* Sn6Ni6Nd (space group Cmcm): PBE a-axis lattice constant 8.691 angstrom, cell length b 18.92 angstrom, lattice parameter c 5.462 angstrom
* Ta2O5 (space group Cmmm), started as P2/m: GW (G₀W₀@PBE) computed E_g (direct) 4.056 eV; vs expt.: Ta2O5 (Amm2): band gap = 4.0 eV (powder, diffuse reflectance)
* ScAgOS (space group I-4m2): PBE (remark: doubtful: the gap is so narrow that the bands may be inverted) directional harmonic mean hole mass ⟨1/m_h*⟩⁻¹ 0.651 m_0
* ordered Si0.5Sn0.5 (space group Cm), +2% biaxial strain in the (001) plane: MACE-MPA-0+D3(BJ) (machine-learned potential) E_strained − E_unstrained 5.442 meV per atom, mean in-plane stress σ_∥ (positive = tensile) 1.613 GPa
* GeSi2O6 (space group C222), +1.6% biaxial strain in the (010) plane: PBE+D3(BJ) (remark: doubtful) directional harmonic mean hole mass ⟨1/m_h*⟩⁻¹ 2.946 m_0
* FeScBi2O6 (space group R3): PBEsol directional harmonic mean hole mass ⟨1/m_h*⟩⁻¹ 3.295 m_0, highest spin moment of any atom 3.938 μ_B
* ordered Na0.5Li0.5Br (space group P4/mmm): PBEsol elastic modulus C33 50.38 GPa, elastic modulus C44 12.40 GPa, polycrystalline Poisson's ratio ν (Hill average) 0.254, isotropic aggregate V_P 3.620 km/s, speed of sound (shear waves, polycrystal) 2.077 km/s, Debye temperature derived from elastic moduli 240.8 K
* Cd2AsH (space group P4/mmm): PBEsol elastic modulus C13 51.01 GPa, elastic modulus C33 100.2 GPa, elastic modulus C44 16.34 GPa, polycrystalline Poisson's ratio ν (Hill average) 0.411
* ZrHfPb2O6 (space group I4mm): PBEsol computed band-gap energy 2.15 eV
* Ga2YLaO6 (space group P4/mmm): PBEsol conduction-band effective mass 0.53 m_0
* AlGa5As6 (space group Cm), +0.75% biaxial strain in the (001) plane: PBE maximum distance from Al to its first-shell neighbors 2.496 angstrom, lattice strain perpendicular to the (001) planes -0.344 %
* MoWN2 (space group P3m1), -0.5% biaxial strain in the (10-10) plane: PET-OMAD-S (machine-learned potential) E_strained − E_unstrained 0.827 meV per atom, mean in-plane stress σ_∥ (positive = tensile) -2.818 GPa
* InGaS2 (space group P-6m2): r2SCAN conduction-band effective mass 0.19 m_0
* 2H-Si0.5Ge0.5, +0.8% biaxial strain in the (10-10) plane: PBEsol lattice parameter c 6.515 angstrom, crystal density 3.856 g cm⁻³, average nearest-neighbour interatomic distance 2.404 angstrom, distance from silicon to the closest atom in its first coordination shell 2.404 angstrom, maximum distance from Si to its first-shell neighbors 2.433 angstrom, lattice strain perpendicular to the (10-10) planes -0.360 %
* InCuPt2 (space group P4/mmm), +2% uniaxial strain along [100], other dimensions held: PW91 (remark: doubtful) mean Fermi velocity ⟨v_F⟩ 5.601 10⁵ m/s
* Pt2Sn2S7Se (space group P3m1), -2.25% biaxial strain in the (0001) plane: HSE06@PBE (remark: doubtful: the step to a band edge, which was taken from another method's bands, may not hold here) computed E_g (direct) 2.086 eV
* zincblende CdTe (space group F-43m): PBE average volume per atom 35.9 Å³ per atom; vs expt.: volume = 34.01 Å³/atom (diffraction)
* CdY2Se4 (space group P3m1), at 1.5 GPa: SevenNet-0 (machine-learned potential) (remark: without LO-TO splitting) top zone-centre optical mode 280 cm⁻¹
* Hf4Ir7Co (space group C2/m): RPBE (remark: doubtful: it includes the strain energy of another functional's geometry) E_f -0.63 eV/atom
* PtS (space group P4_2/m): RPBE (remark: doubtful: the gap is so narrow that the bands may be crossed or inverted) computed E_g (direct) 0.133 eV; vs expt.: PtS (tetragonal, B17, P42/mmc): optical gap = 0.8 eV (polycrystal)
* CdS, nanosheet: HSE06@PBE computed band-gap energy 1.66 eV
* CdSiN2 (space group R3m), at 16 GPa: PBE+D3 lowest Γ-point phonon frequency excluding acoustic modes (imaginary reported as negative) 88.75 cm⁻¹
* InSc4YN6 (space group Cm), +1% biaxial strain in the (100) plane: PBEsol average volume per atom 12.1 Å³ per atom
* InAlO3 (space group R32), +1% biaxial strain in the (10-10) plane: HSE06@PBE computed E_g (direct) 4.452 eV
* Ni (space group Fm-3m), spins ferromagnetic: PBE net magnetic moment μ 0.61 μB/atom; vs expt.: Ni (fcc, Fm-3m): saturation moment per atom = 0.604 μB
* In2AsN (space group P-4m2): r2SCAN a-axis lattice constant 3.928 angstrom, lattice parameter c 5.535 angstrom, crystal density 6.194 g cm⁻³, average nearest-neighbour interatomic distance 2.334 angstrom, distance from indium to the closest atom in its first coordination shell 2.255 angstrom, maximum distance from In to its first-shell neighbors 2.255 angstrom
* Zr2HfTiO8 (space group Immm), +1.6% biaxial strain in the (001) plane, other dimensions held: PET-MAD-S 1.6+D3(BJ) (machine-learned potential) E_strained − E_unstrained 11.59 meV per atom, mean in-plane stress σ_∥ (positive = tensile) 9.261 GPa
* L10 NiFe, -2% biaxial strain in the (001) plane: PW91 DOS within ~0.2 eV of E_F 0.633 states/eV per atom, mean Fermi velocity ⟨v_F⟩ 4.619 10⁵ m/s, spin polarization around the Fermi energy -19.25 %, highest spin moment of any atom 2.466 μ_B; vs expt.: unstrained Fe0.5Ni0.5 (alloy, Fm-3m): ordered moment = 2.6 μB (for Fe, neutron diffraction and magnetometry)
* RuNb3N4 (space group P3m1), -0.75% biaxial strain in the (0001) plane: r2SCAN DOS within ~0.2 eV of E_F 0.383 states/eV per atom
* Ag7In5 (space group Imm2), +2.4% uniaxial strain along [100], other dimensions held: revTPSS DOS within ~0.4 eV of E_F 0.264 states/eV per atom
* tetragonal TiPbO3, +3% uniaxial strain along [110]: GLLB-SC directional harmonic mean hole mass ⟨1/m_h*⟩⁻¹ 0.679 m_0
* NiGe (space group Pmmn): PBE average volume per atom 13.4 Å³ per atom; vs expt.: NiGe (Pnma): volume = 13.40 Å³/atom (diffraction)